In experiments on BaSi2 (Pnma), the smallest direct gap is 1.39 eV (film, 500 nm, 295 K, direct absorption edge from photocurrent spectrum). HSE06 predicts that orthorhombic BaSi$_2$ (Pnma) ((100) plane strained biaxially by +1.2%) has a calculated E$_g$^dir of 1.420 eV.
PBEsol predicts that monoclinic CdGePSb (Pc) (ordering with P1 symmetry, 50% of pairs unlike) has an atomic volume of 26.4 Å³/atom.
r2SCAN predicts that rhombohedral ordered Mg$_{0.5}$Zn$_{0.5}$La$_2$Ag (R-3m) (+1% strain applied along the [0001] axis) has a DOS within ~0.2 eV of E$_F$ of 1.042 states/eV per atom, an energy relative to the unstrained structure of 0.544 meV per atom and a uniaxial tensile stress (negative in compression) of 0.632 GPa.
PET-OMat-S (machine-learned potential) gives monoclinic AgZn$_2$ScSe$_4$ (Pm) a lowest zone-center optical phonon frequency (negative if imaginary) of 19.12 1/cm.
r2SCAN+rVV10 predicts that WPt2Se3Te3 (Cm) (at 4 GPa) has an atomic volume of 22.1 Å³/atom.
r2SCAN+D3(BJ) predicts that trigonal ordered MoVS$_{0.5}$Te$_{3.5}$ (P3m1) (remark: doubtful: it includes the strain energy of another functional's geometry) has an E$_f$ of -0.44 eV per atom.
SCAN predicts that orthorhombic ordered MgSe$_{0.125}$Te$_{0.875}$ (Pmm2) (+4.5% strain applied along the [010] axis) has an electron effective mass of 0.22 m_e.
PBEsol predicts that tetragonal Ta$_8$Ru$_3$Cd (P4/mmm) has a DOS within ~0.4 eV of E$_F$ of 0.826 states/eV per atom, an arithmetic mean of the Voigt and Reuss shear moduli of 40.33 GPa, a VRH-averaged elastic modulus E of 114.0 GPa, a stiffness matrix element C11 of 262.4 GPa, a stiffness matrix element C12 of 254.7 GPa and a stiffness matrix element C13 of 182.0 GPa.
PET-OMat-S (machine-learned potential) predicts that Mg4PdRh (Cmmm) has an atomic volume of 17.7 Å³/atom.
rev-vdW-DF2 gives trigonal HfTi$_2$Se$_6$ (P-31m) (ordering with P-31m symmetry, 33% of pairs unlike) a DOS within ~0.4 eV of E$_F$ of 0.351 states/eV per atom and a ΔE relative to the P-31m ordered structure (67% unlike pairs) of 1.570 meV per atom.
AM05 gives orthorhombic BaLa$_3$Te$_4$ (Cmmm) a DOS within ~0.2 eV of E$_F$ of 0.599 states/eV per atom.
WC predicts that orthorhombic ordered Ga$_{0.5}$Al$_{0.5}$P$_{0.5}$As$_{0.5}$ (Pmm2) ((100) plane strained biaxially by +1.5%) has a calculated E$_g$^dir of 1.271 eV.
rMS-RPBEl predicts that U2Co2Ga (P4/mbm) (remark: doubtful) has a DOS within ~0.2 eV of E$_F$ of 1.397 states/eV per atom.
HSE06 gives V4N (Pm-3m) a DOS within ~0.2 eV of E$_F$ of 0.674 states/eV per atom.
r2SCAN predicts that monoclinic In$_3$BN$_3$P (Cm) has a crystallographic density D$_x$ of 5.825 g cm⁻³, an average nearest-neighbor distance of 1.929 Å, a lattice constant a of 12.69 Å, a unit cell dimension b of 3.526 Å, a c of 6.072 Å and a β angle of the conventional unit cell of 116.1 degrees.
r2SCAN gives tetragonal CoInSn (P4mm) (at 4 GPa) an atomic volume of 18.2 Å³/atom.
PBEsol gives tetragonal Co$_2$Sn$_3$ (P-4c2) ((001) plane strained biaxially by -2%) a lattice constant a of 5.908 Å, a c of 9.825 Å, a crystallographic density D$_x$ of 9.180 g cm⁻³, an average nearest-neighbor distance of 2.508 Å, a shortest Co–X distance (X in the first shell) of 2.501 Å and a maximum distance from Co to its first-shell neighbors of 2.621 Å.
r2SCAN gives Ba2AuP (R3m) an electron effective mass of 0.44 m_e.
GFN1-xTB (tight binding) gives Si2C3 (Imm2) (at 1 GPa) a DOS within ~0.2 eV of E$_F$ of 0.203 states/eV per atom.
HSE06 gives hexagonal RbLiWO$_4$ (P6$_3$) (same cell size and shape as RbLiCrO$_4$) an average nearest-neighbor distance of 1.930 Å and a mean distance between the tungsten site and the 4 closest atoms of 1.765 Å.
MACE-MPA-0 (machine-learned potential) predicts that hexagonal HfTiAl (P6$_3$/mmc) (remark: without LO-TO splitting) has a highest Γ-point phonon frequency of 323 1/cm.
HSE06 predicts that CsK₂Ag₃C₆ (C2/m, no. 12) (at the lattice parameters of RbK₂Ag₃C₆) has a calculated electronic band gap of 3.56 eV.
LAK predicts that PbTi2HfO6 (Fm-3m) (at 8 GPa) has an atomic volume of 11.6 Å³/atom.
PBEsol predicts that orthorhombic NaB$_6$C (Amm2) ((001) plane strained biaxially by +3%) has a harmonic average of the effective mass of holes over crystal directions of 0.606 m_e, an energy relative to the unstrained structure of 18.99 meV per atom and an average in-plane stress (tensile positive) of 12.19 GPa.